In experiments on Ge (Fd-3m), the volume is 22.64 Å³/atom (298 K, diffraction). Calculations on Ge (C2/m, no. 12) with r2SCAN yield a volume of 24 Å³/atom.

With r2SCAN, we obtain for the Re-Au-Cu compound ReAu3Cu (C2/c, no. 15) (at the lattice parameters of MnAu3Cu) a density of states within about 0.2 eV of the Fermi energy of 0.461 states/eV per atom, a spin polarization near the Fermi level of 16.97 % and a maximum site-projected spin moment of 1.892 μ_B.

Calculations on the indium gallium nitride InGaN2 (P-3m1, no. 164) with r2SCAN yield a median ħω of optical transitions of 6.081 eV.

With HSE06, we obtain for Mn4Pd8MgInBi2 (C2/m, no. 12) a magnetization M of 1.2 μ_B/atom.